Computed values

ε1-copper germanide, +2% biaxial strain in the (001) plane / r2SCAN meta-GGA / volume: 13 Å³/atom
triclinic N₄S₃SeSr₁₀ (P1), -1% biaxial strain in the (010) plane / GGA-PBEsol / volume: 24 Å³/atom
triclinic BaCs₂O₂ (P-1) / r2SCAN meta-GGA / volume: 30 Å³/atom
tetragonal calcium metaantimonate (P4/mmm) / SevenNet-l3i5 (machine-learned potential) / volume: 14 Å³/atom [experimental value: CaSb2O6 (P-31m): volume 13.27 Å³/atom (294 K, diffraction)]